{"compound": "SiO2", "space_group": "Cc", "system": "+2% uniaxial strain along [010]", "method": "non-SCC DFTB (tight binding)", "mean atomic volume [Å³/atom]": 14.5, "experiment": "unstrained SiO2 (Cc): volume 14.65 Å³/atom (diffraction)"}
{"compound": "LiO4I", "space_group": "I41/a, #88", "method": "SevenNet-0 (machine-learned potential)", "formation energy from the elements [eV/atom]": -0.69}
{"compound": "cubic diamond (carbon)", "system": "+1% biaxial strain parallel to (001), zero out-of-plane strain", "method": "SCC-DFTB (tight binding)", "E_strain [meV atom⁻¹]": 4.700, "⟨σ∥⟩ (tension positive) [GPa]": 13.06}
{"compound": "B1 hafnium mononitride", "method": "PBE", "electronic DOS in a window of about ±0.2 eV centered on the Fermi energy [states/eV per atom]": 0.312, "⟨vF⟩ [10⁵ m/s]": 10.65, "polycrystalline shear modulus in the Voigt-Reuss-Hill approximation [GPa]": 155.2, "modulus of elasticity (Hill average) [GPa]": 390.1, "elastic modulus C12 [GPa]": 111.7, "elastic modulus C44 [GPa]": 117.6, "experiment": "shear modulus 202 GPa (cubic), Young's modulus 464 GPa (NaCl type), C12 119 GPa (295 K, neutron scattering), C44 150 GPa (295 K, neutron scattering)"}
{"compound": "RuCaO2S", "space_group": "P4/mmm, #123", "method": "MACE-MPA-0 (machine-learned potential)", "mean atomic volume [Å³/atom]": 15.7}
{"compound": "TiSiN2O", "space_group": "Cc", "system": "+1.2% biaxial strain in the (010) plane", "method": "MACE-MPA-0 (machine-learned potential)", "remark": "doubtful: it relaxed to a cell whose proportions differ from the given one's by over 8%", "E_strain [meV atom⁻¹]": -9.938, "⟨σ∥⟩ (tension positive) [GPa]": 0.776}
{"compound": "lead dibromide", "system": "nanosheet, in-plane εxx = εyy = +4.8%", "method": "BLYP", "ionization potential (IP) [eV]": 6.70}
{"compound": "tin(II) sulfide", "system": "nanosheet, uniaxial strain of +3.2% parallel to the shortest primitive vector", "method": "LDA", "remark": "without LO-TO splitting", "ω_max(Γ) [1/cm]": 301}
{"compound": "Mg3ZnO4", "space_group": "Imm2", "system": "-2% uniaxial strain along [100]", "method": "rSCAN", "conduction-band effective mass [m₀]": 0.33}
{"compound": "cubic rubidium fluosilicate", "system": "uniaxial strain ε = +0.5% along [001]", "method": "PBE", "static dielectric constant": 5.9}
{"compound": "TaHfCN", "space_group": "P3m1, #156", "system": "P3m1 atomic arrangement with 25% mixed pairs", "method": "PBEsol", "mean atomic volume [Å³/atom]": 11.5}
{"compound": "Al3Ru3Ni", "space_group": "Cm, #8", "method": "PET-OMat-S (machine-learned potential)", "B0 [GPa]": 193}
{"compound": "ordered InP0.5As0.25Sb0.25", "space_group": "C2, #5", "method": "r2SCAN", "remark": "doubtful: the gap is so narrow that the bands may be inverted", "hole effective mass mh* harmonically averaged over directions [m₀]": 0.060}
{"compound": "Al2AsN", "space_group": "Cm, #8", "method": "PBEsol", "density ρ [g/cm³]": 3.842, "⟨dNN⟩ [angstrom]": 2.043, "lattice parameter a [angstrom]": 6.198, "b-axis lattice constant [angstrom]": 10.55, "length of lattice vector c [angstrom]": 5.667, "conventional unit cell angle β [degrees]": 90.28}
{"compound": "ordered Cd0.5Zn0.5S", "space_group": "P63mc, #186", "method": "WC", "conduction-band effective mass [m₀]": 0.14}
{"compound": "beta-gallium(III) nitride", "system": "under biaxial strain of -1.2% in the (110) plane", "method": "PBEsol", "density ρ [g/cm³]": 6.223, "⟨dNN⟩ [angstrom]": 1.932, "smallest first-neighbour distance of gallium [angstrom]": 1.932, "longest Ga bond length in the first coordination shell [angstrom]": 1.941, "lattice strain Δd/d0 of the (110) planes [%]": 0.708, "experiment": "unstrained GaN (zincblende, F-43m): density 6.095 g/cm³"}
{"compound": "ordered Na0.5Li1.5CO3", "space_group": "C2/m, #12", "method": "SevenNet-l3i5 (machine-learned potential)", "mean atomic volume [Å³/atom]": 10.9}
{"compound": "B7N4P3", "space_group": "R3m", "system": "-1.5% biaxial strain in the (0001) plane", "method": "GFN1-xTB (tight binding)", "E_strain [meV atom⁻¹]": 6.691, "⟨σ∥⟩ (tension positive) [GPa]": -8.718}
{"compound": "ZnIn2GeO6", "space_group": "P-6m2", "method": "r2SCAN", "remark": "doubtful", "length of lattice vector c [angstrom]": 11.96}
{"compound": "MoCdSr2S6", "space_group": "I4/m, #87", "method": "PET-OMat-S (machine-learned potential)", "formation energy from the elements [eV/atom]": -0.97}
{"compound": "BiV3Sb", "space_group": "R-3m, #166", "method": "PBEsol", "mean atomic volume [Å³/atom]": 17.7}
{"compound": "RbFe2Bi2", "space_group": "I4/mmm", "system": "no spin", "method": "PBEsol", "lattice parameter a [angstrom]": 3.748, "length of lattice vector c [angstrom]": 17.41, "density ρ [g/cm³]": 8.354, "⟨dNN⟩ [angstrom]": 2.803}
{"compound": "lithium metatantalate", "space_group": "P4/mbm, #127", "method": "PBEsol", "calculated VBM–CBM gap [eV]": 2.35, "experiment": "LiTaO3 (R3c): band gap 4.7 eV"}
{"compound": "ordered ZnS0.75Se0.25", "space_group": "P3m1, #156", "system": "under biaxial strain of +1.5% in the (0001) plane", "method": "WC", "mean atomic volume [Å³/atom]": 20.3}
{"compound": "Ga2TeS", "space_group": "R-3m", "system": "-0.5% biaxial strain in the (10-10) plane", "method": "LDA", "electronic DOS in a window of about ±0.2 eV centered on the Fermi energy [states/eV per atom]": 0.429, "⟨vF⟩ [10⁵ m/s]": 8.339, "E_strain [meV atom⁻¹]": 0.294, "⟨σ∥⟩ (tension positive) [GPa]": -0.500}
{"compound": "In2AlBZrO6", "space_group": "R3m, #160", "method": "MACE-MPA-0 (machine-learned potential)", "lowest zone-center optical phonon frequency (negative if imaginary) [1/cm]": -66.64}
{"compound": "WHf3O8", "space_group": "Pmmm, #47", "method": "PBEsol", "mean atomic volume [Å³/atom]": 10.4}
{"compound": "Al2AsBi", "space_group": "R3m, #160", "method": "PBE", "calculated VBM–CBM gap [eV]": 0.00}
{"compound": "HgBe3S2Se2", "space_group": "Pmm2", "method": "PBEsol", "conduction-band effective mass [m₀]": 0.25}
{"compound": "BaPd2PAs", "space_group": "P4/mmm", "system": "+3% biaxial strain in the (001) plane", "method": "TPSS", "electronic DOS in a window of about ±0.2 eV centered on the Fermi energy [states/eV per atom]": 0.320}
{"compound": "SnSi2Ge3", "space_group": "Imm2", "system": "+1.2% biaxial strain in the (001) plane", "method": "GFN1-xTB (tight binding)", "E_strain [meV atom⁻¹]": 2.202, "⟨σ∥⟩ (tension positive) [GPa]": 1.183}
{"compound": "half-Heusler BiNiY", "space_group": "F-43m, #216", "system": "under biaxial strain of -3% in the (001) plane", "method": "revPBE", "mean atomic volume [Å³/atom]": 22.0}